DFT results

r2SCAN+rVV10 run on (NH4)2PdCl6 in #225 finished: cell volume per atom = 13.4 Å3/atom
r2SCAN+rVV10 run on RbSrI2Cl in #123 finished: cell volume per atom = 45.4 Å3/atom
r²SCAN run on LaCo6Ga12 in #166 finished: cell volume per atom = 15.1 Å3/atom
r²SCAN run on Rb2TeO4 in #40 finished: cell volume per atom = 22.1 Å3/atom
r2SCAN+rVV10 run on KAgYBr5 in C2/c finished: cell volume per atom = 33.1 Å3/atom
r²SCAN run on V2RhPd2 in #139 finished: cell volume per atom = 14.0 Å3/atom
r²SCAN run on Ag6In3Ga2 in P-1 finished: cell volume per atom = 19.8 Å3/atom
r2SCAN+rVV10 run on La2NiTe in R-3m finished: cell volume per atom = 29.4 Å3/atom
r²SCAN run on ScNiZn3 in #221 finished: cell volume per atom = 14.8 Å3/atom
r²SCAN run on PaPuN2Se in #107 finished: cell volume per atom = 18.5 Å3/atom
r²SCAN run on CsK2Ho(PO4)2 in #164 finished: cell volume per atom = 15.7 Å3/atom; vs expt.: volume 16.04 Å³/atom (293 K, diffraction)
r²SCAN run on Y6Pd5Ga in #65 finished: cell volume per atom = 21.7 Å3/atom
r²SCAN run on ordered Mg0.5Hg0.5S in #8 finished: cell volume per atom = 24.3 Å3/atom
r²SCAN run on Na2MnSb2S6 in #12 finished: cell volume per atom = 22.8 Å3/atom
r2SCAN+U run on Ba2Sr6MnTi7O24 in #35 finished: cell volume per atom = 12.1 Å3/atom
r2SCAN+U run on TlNpO3 in #127 finished: cell volume per atom = 16.4 Å3/atom
r²SCAN run on Cu4Au2Al in #139 finished: cell volume per atom = 14.7 Å3/atom
r²SCAN run on CaP4 in #14 finished: cell volume per atom = 23.2 Å3/atom
r²SCAN run on Rb3YF6 in #225 finished: cell volume per atom = 21.9 Å3/atom; vs expt.: Rb3YF6 (I4/mmm): volume 20.16 Å³/atom (diffraction)
r²SCAN run on SrZn2AsN in #63 finished: cell volume per atom = 17.5 Å3/atom
r²SCAN run on MnCuZnGa in Pmmm finished: cell volume per atom = 13.4 Å3/atom
r²SCAN run on Sr2Cu3AuSb4 in #115 finished: cell volume per atom = 23.2 Å3/atom
r²SCAN run on LiSiF5 in #15 finished: cell volume per atom = 12.5 Å3/atom
r2SCAN+rVV10 run on LiSrIn2Br5 in Cmc21 finished: cell volume per atom = 31.2 Å3/atom